Simulation summary

crystal & space group & case & method & remark & result & observed \\
\hline
C1 Hf1 N2 Nb2 & P3m1, #156 & +3% biaxial strain in the (0001) plane, other dimensions held & DFT-LDA & - & mean density of states in a window of roughly ±0.2 eV centred on E_F 0.412 states/eV per atom; strain energy E_s 40.29 meV atom⁻¹; average of the two in-plane principal stresses (tension taken as positive) 19.34 GPa & - \\
CoPt & Pm-3m & - & DFT (PBE) & doubtful & mean Fermi speed 2.404 10⁵ m/s & - \\
Co2OS & P-6m2 & - & DFT (PBE) & - & volume 10.5 A^3/atom & - \\
Ge1 Li8 O6 & R-3, #148 & - & DFT (PBEsol) & - & CBM effective mass 0.65 m_e & - \\
Ga2 Se1 Te1 & P-6m2, #187 & at 3 GPa & PBE+D3(BJ) & - & minimum optical phonon frequency ω_min at the Γ point (imaginary modes negative) 31.63 cm⁻¹ & - \\
Cl1 Cu1 P1 Sc1 & R3m, #160 & - & r²SCAN+D3(BJ)-ATM & doubtful & mean density of states in a window of roughly ±0.2 eV centred on E_F 0.537 states/eV per atom & - \\
Al1 Cu1 La4 O8 & C2/m, #12 & - & PBE+U & - & CBM effective mass 1.42 m_e & - \\
Ga1 In1 P1 Sb1 & P3m1, #156 & - & DFT-LDA & - & volume 26.3 A^3/atom & - \\
Al & Fm-3m & - & DFT (PBEsol) & - & mean density of states in a window of roughly ±0.2 eV centred on E_F 0.404 states/eV per atom; Voigt–Reuss–Hill shear modulus 30.89 GPa; Hill Young's modulus E_H 82.44 GPa; polycrystalline Poisson's ratio ν (Hill average) 0.335; longitudinal sound velocity v_l (polycrystalline) 6.708 km/s; polycrystalline transverse sound velocity 3.344 km/s & shear modulus = 26 GPa (bulk), Young's modulus = 71 GPa (in tension), Poisson's ratio = 0.34 (face-centered cubic), longitudinal speed of sound = 6.3 km/s (mean value), transverse speed of sound = 3.1 km/s (torsion wave in bar) \\
Al3 As2 P1 & Imm2, #44 & -1.5% uniaxial strain along [010], other dimensions held & HSE06@PBE & - & computed band gap E_g 2.02 eV & - \\
Ag1 Br3 Cl3 Cs2 In1 & Fmm2, #42 & - & DFT (PBEsol) & - & a-axis length 10.43 Å; unit-cell edge length b 10.87 Å; c 10.68 Å; mass density 4.580 g/cc; average nearest-neighbor distance ⟨d_NN⟩ 2.831 Å & - \\
Li2 O6 Sb1 Ta1 & R3, #146 & - & vdW-DF-C09 & - & CBM effective mass 0.70 m_e & - \\
Ag1 Fe1 Ga2 & Amm2, #38 & - & DFT (PBE) & - & ΔH_f 0.10 eV/atom & - \\
Co6 Ru1 & Cmcm, #63 & - & DFT (PBE) & - & computed band gap E_g 0.00 eV & - \\
Mg2 S1 Te1 & P3m1, #156 & +2.4% biaxial strain in the (11-20) plane & DFT (PBE) & - & out-of-plane strain normal to (11-20) -2.055 % & - \\
Li2 O2 Ta1 & C2/m, #12 & - & DFT (PBE) & doubtful: it includes the strain energy of another functional's geometry & ΔH_f -1.72 eV/atom & - \\
C15 ThOs2 & - & - & PET-OMat-S (machine-learned potential) & - & Voigt–Reuss–Hill shear modulus 18.96 GPa; Hill Young's modulus E_H 55.17 GPa; elastic stiffness constant C11 216.9 GPa; elastic stiffness constant C12 197.8 GPa; elastic stiffness constant C44 29.91 GPa; polycrystalline Poisson's ratio ν (Hill average) 0.455 & - \\
Cd1 S1 Se1 Zn1 & R3m, #160 & on the lattice of HgZnSSe & rev-vdW-DF2 & - & computed band gap E_g 0.61 eV & Cd0.5Zn0.5S0.5Se0.5 (wurtzite, P63mc): band gap = 2.43 eV (film, 300 K, optical transmission) \\
Al1 La2 Ni1 O6 & C2/m, #12 & - & optB88-vdW & - & computed band gap E_g 0.22 eV & - \\
4H-silicon carbide & - & - & PBEsol+D3(BJ) & doubtful: it includes the strain energy of another functional's geometry & ΔE (vs. R3m phase) -1.02 meV atom⁻¹ & - \\
Mn5CdO8 & F222 & - & r2SCAN meta-GGA & - & largest atomic spin magnetic moment 4.450 μB & - \\
Co2 Zn11 & I-43m, #217 & - & DFT (PBEsol) & doubtful & mean density of states in a window of roughly ±0.4 eV centred on E_F 0.413 states/eV per atom & - \\
B1 Fe1 Ni1 & Ima2, #46 & +3.6% biaxial strain in the (001) plane & PET-OMat-S (machine-learned potential) & - & strain energy E_s 22.86 meV atom⁻¹; average of the two in-plane principal stresses (tension taken as positive) 11.19 GPa & - \\
Ag9 In1 Sn2 & P-6m2, #187 & - & DFT (PBE) & - & ΔH_f 0.06 eV/atom & - \\